First-principles data

TiSn3SSe7 (P3m1), ε_biax = +1.5% in the (0001) plane, all other strains zero
functional: mBEEF
computed band gap: 0.57 eV

holmium polonide (I4/mmm), (001)-plane biaxial strain: +3%
functional: HSE03
remark: doubtful: the cells may be in different spin or electronic states, so their differences needn't come from the stated change
magnetic moment: 0.01 μB per atom

SrHOCl (P63mc), ε_biax = +2.25% in the (11-20) plane, all other strains zero
functional: MS-PBEl
remark: doubtful
hole mass (harmonic mean over directions): 2.455 m_e

HgZn2Cd2STe4 (P1), ordered, space group P1, 67% unlike pairs
functional: WC
remark: doubtful: it includes the strain energy of another functional's geometry
energy relative to the C2 order: -0.558 meV/atom

cadmium monoxide (Fm-3m), (001)-plane biaxial strain: +1%
functional: DFT-PBEsol
density of states within about 0.2 eV of the Fermi level: 0.205 states/eV per atom
mean Fermi velocity: 2.259 10⁵ m/s
energy relative to the unstrained cell: 1.577 meV/atom
mean in-plane stress, positive in tension: 1.901 GPa

C10H9N3 (P-1), pressure: 2 GPa
functional: HSE06+D3
lattice constant a: 7.300 Å
lattice constant b: 7.737 Å
lattice constant c: 8.080 Å
density: 1.464 g/cm³
mean distance to the nearest neighbour: 1.148 Å
shortest distance from N to its first shell of neighbours: 1.157 Å
measured: C10H9N3 (P-1): a = 8.008, b = 8.161, c = 8.197 Å (single crystal, 200 K, single-crystal X-ray diffraction, on the paper's own axes)

W3Si2 (P4/mbm), (001)-plane biaxial strain: +2%
functional: HISS+SOC
density of states within about 0.2 eV of the Fermi level: 0.364 states/eV per atom
energy relative to the unstrained cell: 12.36 meV/atom
mean in-plane stress, positive in tension: 7.061 GPa

TaCoSi (P4/nmm)
functional: DFT-PBEsol
reflectance at 589 nm: 45.25 %
refractive index at 589 nm: 3.415
extinction coefficient at 589 nm: 2.336
refractive index at 193 nm: 1.328
extinction coefficient at 193 nm: 2.647

HfTiSe4 (P-1)
functional: r2SCAN+D3(BJ)
lattice constant a: 3.652 Å
lattice constant b: 6.325 Å
lattice constant c: 12.77 Å
density: 6.370 g/cm³
mean distance to the nearest neighbour: 2.583 Å

MgGeO2 (Cm)
functional: rev-vdW-DF2
remark: doubtful: it relaxed to a cell whose proportions differ from the given one's by over 8%
computed smallest direct gap: 2.775 eV

BiNiO3 (R3c)
functional: PET-OMAD-S (machine-learned potential)
lowest optical phonon at the zone centre (negative if imaginary): 94.74 cm⁻¹

FeNiZn4Cd2 (P4/mmm)
functional: DFT-PBEsol
reflectance at 589 nm: 53.10 %
refractive index at 589 nm: 3.182
extinction coefficient at 589 nm: 3.106
refractive index at 193 nm: 0.694
extinction coefficient at 193 nm: 2.033

MgTiFe4 (F-43m)
functional: SevenNet-0 (machine-learned potential)
longitudinal speed of sound in a polycrystal: 6.015 km/s
transverse speed of sound in a polycrystal: 3.154 km/s
elastic Debye temperature: 447.6 K

ZnHgSSe (P3m1)
functional: DFT-HSE06
volume: 24.5 Å³ per atom

Pd3ZnO6 (Cmmm), -1% uniaxial strain along [010]
functional: DFT-HSE06
lattice constant a: 7.117 Å
lattice constant b: 9.786 Å
lattice constant c: 3.099 Å
density: 7.396 g/cm³
mean distance to the nearest neighbour: 1.985 Å
shortest distance from O to its first shell of neighbours: 1.941 Å

Ti3Pd2PtIn3 (P-62m)
functional: HISS
remark: doubtful
volume: 17.8 Å³ per atom

HfPd4Al3 (R-3m), (0001)-plane biaxial strain: -1%
functional: DFT-r2SCAN
lattice constant a: 4.369 Å
lattice constant c: 22.00 Å
density: 9.385 g/cm³
mean distance to the nearest neighbour: 2.632 Å
shortest distance from Hf to its first shell of neighbours: 2.751 Å
longest distance from Hf to its first shell of neighbours: 2.800 Å

PdPtSi2 (P4mm)
functional: DFT-r2SCAN
density: 10.32 g/cm³
mean distance to the nearest neighbour: 2.431 Å
lattice constant a: 3.411 Å
lattice constant c: 4.949 Å
mean distance from the Pt site to its 10 nearest neighbours: 2.694 Å

GaSn (P-6m2)
functional: MACE-MPA-0 (machine-learned potential)
volume: 23.8 Å³ per atom

Fe4TiSi3 (P4/mmm), ε_biax = +2% in the (001) plane, all other strains zero
functional: DFT-r2SCAN
energy relative to the unstrained cell: 15.85 meV/atom
mean in-plane stress, positive in tension: 11.66 GPa

Ti2SnPtS8 (P2/m)
functional: GFN1-xTB (tight binding)
remark: doubtful: it relaxed to a cell whose proportions differ from the given one's by over 8%
density of states within about 0.4 eV of the Fermi level: 0.585 states/eV per atom

B2 RhFe (Pm-3m)
functional: DFT-PBEsol
bulk modulus: 225 GPa

cobalt(II) niobate (C2/m)
functional: LDA+U
magnetic moment: 0.33 μB per atom

NbCo6Al5 (Cmmm)
functional: DFT-r2SCAN
magnetic moment: 0.23 μB per atom

Co2N (Pnnm)
functional: DFT-r2SCAN
bulk modulus: 274 GPa

VFeCoSi (P4222)
functional: PET-OMat-S (machine-learned potential)
shear modulus (Hill average): 94.29 GPa
Young's modulus (Hill average): 245.8 GPa
elastic constant C11: 303.8 GPa
elastic constant C12: 170.9 GPa
elastic constant C13: 160.1 GPa
elastic constant C33: 288.6 GPa

Hf3Ti3CoSeS (P-6), (0001)-plane biaxial strain: -1.6%
functional: HISS+SOC
density of states within about 0.2 eV of the Fermi level: 0.401 states/eV per atom

Hg2ZnSb2 (P3m1), (0001)-plane biaxial strain: -1%
functional: TM
volume: 24.7 Å³ per atom

C3H3BrN2O3 (P21/m), (100)-plane biaxial strain: +0.5%
functional: r2SCAN+D3(BJ)
volume: 11.8 Å³ per atom

AlIn2Ga2N5 (Immm)
functional: DFT-PBEsol
hole mass (harmonic mean over directions): 0.539 m_e

Nb3Au (Pm-3n), uniaxial strain ∥ [001]: +1.5%, transverse dimensions constant
functional: rMS-RPBEl
density of states within about 0.2 eV of the Fermi level: 1.480 states/eV per atom

epsilon-molybdic anhydride, +3% [100]/[010] shear strain
functional: vdW-DF-C09
remark: doubtful
electron effective mass: 0.94 electron masses